Calculated properties

* copper zirconium oxide Cu4ZrO4 [P-1]: r²SCAN volume 11 Å^3/atom
* RbNaCoMnSe3 [P2_1/m]: r²SCAN volume 29 Å^3/atom
* ordered Sc0.75In0.25N [P4mm]: r²SCAN volume 14 Å^3/atom
* Co3O2(TeO3) [P1]: r2SCAN+U+rVV10 volume 12 Å^3/atom
* tungsten germanide W7Ge3 [P4/mmm], spin-unpolarized: r²SCAN volume 15 Å^3/atom
* lutetium nickel oxide LuNi7O12 [Im-3]: r²SCAN volume 9 Å^3/atom
* barium calcium platinum arsenide BaCaPtAs2 [Cmcm]: r²SCAN volume 26 Å^3/atom
* Cs2Ba4Fe4Sn3O17 [R32]: HSE06 volume 17 Å^3/atom
* strontium calcium bismuth nitride SrCa2BiN3 [Cmm2]: r²SCAN volume 25 Å^3/atom
* zirconium oxide Zr3O7 [P-1]: r2SCAN+rVV10 volume 12 Å^3/atom
* palladium telluride PdTe4 [C2/m]: r2SCAN+rVV10 volume 27 Å^3/atom
* α-tetrafluoromethane: optB86b-vdW volume 13 Å^3/atom; vs experiment: volume 13.28 Å³/atom (diffraction)
* Ge2ON2 [Pnma]: r²SCAN volume 13 Å^3/atom; vs experiment: Ge2ON2 (Cmc21): volume 13.68 Å³/atom (diffraction)
* SnMoO3 [P-1]: r2SCAN+rVV10 volume 15 Å^3/atom
* palladium aluminum oxide Pd2Al3O7 [C2/m]: r²SCAN volume 10 Å^3/atom
* BaTa2Se2S2 [Pmm2]: r2SCAN+rVV10 volume 23 Å^3/atom